DFT results

ScInH$_{2}$F$_{2}$ (R3m) | rev-vdW-DF2 | m$_{e}$* 0.32 m_e
ordered In$_{0.6}$Ga$_{0.4}$P$_{0.6}$As$_{0.4}$ (Imm2), ε$_{biax}$ = -0.75% in the (010) plane | LDA | cell parameter a 4.016 Å | cell parameter along the b axis 4.068 Å | c 28.57 Å | calculated density 5.170 g/cm3 | average distance from each atom to its closest neighbor 2.442 Å | minimum first-shell distance around As 2.426 Å
CdFe$_{2}$O$_{4}$ (I4$_{1}$/amd), ε$_{biax}$ = +2% in the (001) plane | HSE06 (remark: doubtful: the step to a band edge, which was taken from another method's bands, may not hold here) | calculated lowest direct bandgap 2.809 eV [measured: CdFe2O4 (alloy, Fd-3m): smallest direct gap 2.1 eV (film, 130 nm, optical absorption)]
half-Heusler HfNiSi | PBE | calculated band gap 0.74 eV
ordered AlP$_{0.4}$As$_{0.4}$Sb$_{0.2}$ (I$\bar{4}$m2) | GFN1-xTB (tight binding) | cell volume per atom 22.1 Å³ per atom
PbSnSbCl (R3m) | PW91 | calculated band gap 0.00 eV
BiSbI$_{6}$, sheet | revPBE | electron affinity 4.04 eV
Au2ZnGeS4 (I-42m) | PET-MAD-S 1.6 (machine-learned potential) | enthalpy of formation -0.31 eV per atom
HfZrTiN$_{3}$ (P3m1), ε$_{biax}$ = +3% in the (0001) plane | PBE (remark: doubtful: the k-mesh, or the interpolation on it, may be too coarse) | DOS within ~0.2 eV of E$_{F}$ 0.356 states/eV per atom
NaZnCO$_{3}$F (P$\bar{6}$m2) | LDA (remark: doubtful) | hole effective mass (harmonic mean over directions) 2.471 m_e
HfMo$_{3}$N$_{4}$ (P$\bar{3}$m1), ε$_{biax}$ = -1.5% in the (0001) plane | SevenNet-0 (machine-learned potential) | ΔE vs. the undeformed cell 7.883 meV/atom | avg. in-plane stress (+ = tension) -7.740 GPa
ordered SrHf$_{0.5}$Ti$_{0.5}$O$_{3}$ (C2/m) | PBE | calculated density 6.327 g/cm3 | average distance from each atom to its closest neighbor 2.109 Å | cell parameter a 9.843 Å | cell parameter along the b axis 5.694 Å | c 5.716 Å | interaxial angle β in the conventional cell 125.4 deg
B2 LiAg | r2SCAN+D3(BJ) | bulk elastic modulus 52 GPa
KYPt$_{2}$P$_{2}$ (Pmm2) | PET-MAD-S 1.6 (machine-learned potential) | enthalpy of formation -0.99 eV per atom
TiCu (P$\bar{6}$m2) | WC | DOS within ~0.2 eV of E$_{F}$ 1.084 states/eV per atom | Fermi velocity averaged over the Fermi surface 2.898 10⁵ m/s
rock-salt NaBr (Fm-3m), -1.5% biaxial strain in the (111) plane | PBE | ΔE vs. the undeformed cell 1.805 meV/atom | avg. in-plane stress (+ = tension) -0.555 GPa
Li$_{4}$GeCS$_{6}$ (Cm) | PBE (remark: doubtful) | hole effective mass (harmonic mean over directions) 0.919 m_e
ZrWC$_{2}$ (P$\bar{6}$m2), +2.4% biaxial strain parallel to (0001), zero out-of-plane strain | PBE | DOS within ~0.2 eV of E$_{F}$ 0.652 states/eV per atom | Fermi velocity averaged over the Fermi surface 2.909 10⁵ m/s
ZnSe (P6$_{3}$mc), lattice parameters set to ZnS values | SevenNet-0 (machine-learned potential) | frequency of the lowest Γ-point optical mode (negative values denote imaginary frequencies) 41.50 cm^-1
ordered Mg$_{0.5}$Cd$_{0.5}$GeO$_{2}$ (R3m) | vdW-DF-C09 | hole effective mass (harmonic mean over directions) 1.139 m_e
AuGaTe2 (P-3m1) | PBEsol | enthalpy of formation -0.09 eV per atom
ZnCdSeTe (Pmm2), -1% uniaxial strain along [010] | GLLB-SC | m$_{e}$* 0.10 m_e
SrPbZr2O6 (Pmm2) | MACE-MPA-0 (machine-learned potential) | Voigt–Reuss–Hill shear modulus 50.77 GPa | polycrystalline Young's modulus (Hill) 134.4 GPa | VRH Poisson's ratio 0.324 | v$_{L}$ (polycrystal) 5.552 km s⁻¹ | polycrystalline transverse sound velocity 2.834 km s⁻¹ | Debye temperature derived from elastic moduli 382.8 K
Pd4SiGe3 (Pm) | WC | DOS within ~0.2 eV of E$_{F}$ 0.257 states/eV per atom
Zn$_{5}$HgSTe$_{5}$ (Cm) | PBEsol | average of the 4 shortest interatomic distances from the Zn site 2.591 Å
ordered CuIn$_{0.5}$Ga$_{0.5}$O$_{2}$ (P$\bar{6}$m2), ε_[0001] = -0.75%, uniaxial | BLYP+D3(BJ) | ΔE vs. the undeformed cell 0.653 meV/atom | σ (uniaxial, tension positive) -2.168 GPa
diamond-cubic Ge (Fd$\bar{3}$m) | PBE | VRH Poisson's ratio 0.204 | H$_{V}$ (empirical estimate) 6.666 GPa | v$_{L}$ (polycrystal) 4.861 km s⁻¹ | polycrystalline transverse sound velocity 2.964 km s⁻¹ | Debye temperature derived from elastic moduli 337.9 K [measured: Poisson's ratio 0.28, Knoop hardness 780 kgf/mm² (diamond, 300 K), longitudinal speed of sound 5.41 km/s, transverse speed of sound 3.2 km/s (cubic), Debye temperature 370 K (diamond structure, approximate value)]
CoPd$_{3}$ (Pm$\bar{3}$m) | BLYP | cell volume per atom 15.3 Å³ per atom
SrSe$_{2}$ (I4/mcm) | PBEsol | calculated lowest direct bandgap 1.428 eV
ordered In$_{0.5}$Al$_{1.5}$O$_{3}$ (Cm) | SevenNet-l3i5 (machine-learned potential) | cell volume per atom 10.8 Å³ per atom
ordered PbSe$_{0.5}$Te$_{0.5}$ (R$\bar{3}$m), ε$_{biax}$ = +2% in the (0001) plane | PET-MAD-S 1.6 (machine-learned potential) (remark: without LO-TO splitting) | highest Γ-point phonon frequency 120 cm^-1
Nb$_{3}$W$_{2}$Mo$_{2}$ (Fmm2), ε$_{biax}$ = +2.25% in the (001) plane | r2SCAN | DOS within ~0.2 eV of E$_{F}$ 0.627 states/eV per atom | ΔE vs. the undeformed cell 14.95 meV/atom | avg. in-plane stress (+ = tension) 6.581 GPa